Simulation summary

| Crystal | Space group | System | Theory | Result | experiment |
|---|---|---|---|---|---|
| stishovite (SiO2) | P42/mnm, no. 136 | (110) face, 11.9 Å thick layer | HSE06@PBE | calculated smallest valence-to-conduction band gap at the same k-point 6.075 eV | bulk SiO2 (P42/mnm): optical gap = 8.75 eV (single crystal, 290 K, optical absorption threshold) |
| rhombohedral PdPtK4 | R-3m, no. 166 | - | DFT (PBEsol) | frequency of the lowest Γ-point optical mode (negative values denote imaginary frequencies) 37.55 cm^-1 | - |